DFT results

PBE+D3(BJ) predicts that otavite (CdCO3) (space group R-3c) (remark: doubtful: it includes the strain energy of another functional's geometry) has an E$_{f}$ of -1.36 eV atom⁻¹. In experiments on it, the formation enthalpy is -750.6 kJ/mol (otavite, 298 K).
PBE+D3(BJ) predicts that a two-dimensional (2D) nanosheet of VTeSe (bilayer, 180° twist, Se above a hollow site) has a highest spin moment of any atom of 0.907 μB and an adhesion energy between the two layers of 0.593 J/m^2.
PET-OMat-S (machine-learned potential) predicts that HfSiC$_{2}$ (space group #186) has an average volume per atom of 13.4 A^3/atom.
DFT-LDA gives FeMnPdNi (space group Pmmm) (remark: doubtful: it includes the strain energy of another functional's geometry) an E$_{f}$ of 0.15 eV atom⁻¹.
r2SCAN meta-GGA gives NiSi2 (space group Fm-3m) an average volume per atom of 13.0 A^3/atom. Measurements on it find a volume of 13.17 Å³/atom (diffraction).
PET-OMat-S (machine-learned potential) gives BaNiPdAs$_{2}$ (space group #11) (m/n superlattice, m = 1, n = 1) a G$_{VRH}$ of 24.79 GPa and a Young's modulus (Voigt–Reuss–Hill average) of 63.95 GPa.
DFT (PBEsol) predicts that A15 Nb$_{3}$Pt has a density of states within about 0.4 eV of the Fermi energy of 1.085 states/eV per atom.
r2SCAN meta-GGA predicts that HfZrSnSiO$_{8}$ (space group #119) (m/n superlattice, m = 1, n = 1) has an E$_{f}$ of -3.01 eV atom⁻¹.